First-principles data

SevenNet-l3i5 (machine-learned potential) gives a Sb atom occupying a Se lattice site (Sb_Se) in CdHgSSe (P3m1) (sublattice concentration 1/9) a substitutional energy of 1.5 eV.

DFT-PBE predicts that InGa2P3 (Cmc2_1) has a volume per atom of 23 Å^3/atom.

PET-OMat-S (machine-learned potential) predicts that the (001) face of IrCoSi2 (P2_1) (film 4.6 angstroms in thickness) has a specific surface energy of 1.5 J/m².

DFT-PBEsol predicts that a Bi atom occupying a Nb lattice site (Bi_Nb) in Zr2TaNbN4 (Pmm2) (sublattice concentration 1/4) has a density of states within about 0.4 eV of the Fermi energy of 0.340 states/eV per atom.

DFT-PBEsol predicts that rutile GeO2 (P42/mnm) has a calculated max. energy gap near EF of 1.574 eV and a calculated gap between the highest occupied and lowest unoccupied levels of 1.574 eV. When it is measured, the band gap is 4.68 eV (rutile, 10 K, optical absorption).

DFT-r2SCAN gives a Hf atom occupying a Zr lattice site (Hf_Zr) in ZrSi2 (C2/c) (sublattice concentration 1/10) (remark: doubtful: it includes the strain energy of another functional's geometry) a substitutional energy of 0.3 eV.

DFT (LDA) gives the (110) face of TiNbRu2 (P4/mmm) (film 8.6 angstroms in thickness) a WF of 4.7 eV.

PBE+D3(BJ) gives ZrNBr (Pmmn) a volume per atom of 21 Å^3/atom. In experiments on it, the volume is 21.37 Å³/atom (diffraction).

DFT-PBEsol predicts that the (010) surface of Ge5S2Te3 (Cm) (4.0 Å film) has a mean distance to the closest neighbouring atom of 2.531 angstrom, a slab thickness between the outermost nuclei of 2.133 angstrom and a minimum interatomic distance of 2.400 angstrom.

DFT-HSE06 predicts that Hf6ZrSnO16 (Amm2) has a calculated energy gap of 5.7 eV.

optB88-vdW predicts that an atomically thin sheet of InGaSeTe (Cm) (thickness 1 layer) has an enthalpy of formation of -0.3 eV per atom.

HSE06@PBE gives a neutral O vacancy (next to 1 Nb and 1 Ta) in TaNbO5 (Pm) (under +2.4% of biaxial strain in the (001) plane (on the ordered crystal's own axes), 28-atom cell) a calculated max. energy gap near EF of 2.604 eV and a calculated gap between the highest occupied and lowest unoccupied levels of 0.913 eV.

DFT-PBEsol predicts that the (100) surface of LuNi2B2C (I4/mmm) (3.4 Å film) has a WF of 4.6 eV.

revPBE+D3 predicts that a neutral O vacancy defect (Vac_O) (site 2 of 2) in SiO2 (P6_322) (in the oxygen-rich limit, using a cell of 36 atoms) (remark: doubtful: it includes the strain energy of another functional's geometry) has a ΔEf of 4.7 eV.

DFT-PBEsol predicts that a neutral Si vacancy (site 1 of 6) in Ge2Si3 (Imm2) (30-atom cell) has an average outward breathing displacement of the defect's nearest neighbours of -0.265 angstrom and a largest displacement magnitude among host-lattice atoms of 0.339 angstrom.

DFT-PBE predicts that a neutral N-on-C antisite (site 2 of 2) in Hf4C3N (R-3m) (32-atom cell) has an average outward breathing displacement of the defect's nearest neighbours of 0.010 angstrom and a largest displacement magnitude among host-lattice atoms of 0.020 angstrom.

DFT-PBEsol gives the (110) face of YAlSi (Cmcm) (film 3.7 angstroms in thickness) a specific surface energy of 1.6 J/m².

PET-OMat-S (machine-learned potential) predicts that the (110) face of L10 NiFe (P4/mmm) (film 5.3 angstroms in thickness) has a specific surface energy of 2.5 J/m².

PBE+rVV10L predicts that the (110) face of Pd (Fm-3m) (film 6.9 angstroms in thickness) has a WF of 4.8 eV. Measurements on it find a work function of 5.2 eV ((110) face).

DFT-r2SCAN gives TiMo3C2N2 (P-3m1) an enthalpy of formation of -0.7 eV per atom.

DFT (LDA) predicts that a (111) film of Co (about 10 Å thick, with Ru for the outermost Co) has a magnetic moment per atom of 0.8 μB per atom.

DFT-PBEsol predicts that the (010) face of AlIn5As6 (Cm) (film 12.7 angstroms in thickness) has a mean distance to the closest neighbouring atom of 2.561 angstrom, a slab thickness between the outermost nuclei of 11.32 angstrom and a minimum interatomic distance of 2.463 angstrom.

DFT (LDA) predicts that an atomically thin sheet of TiSTe (P3m1) (thickness 1 layer) has a density of states within about 0.2 eV of the Fermi energy of 0.459 states/eV per atom.

SevenNet-0+D3(BJ) (machine-learned potential) predicts that Ca4AsSbO (I4mm) (remark: without LO-TO splitting) has a highest phonon wavenumber at q = 0 (without LO–TO splitting) of 318 cm-1.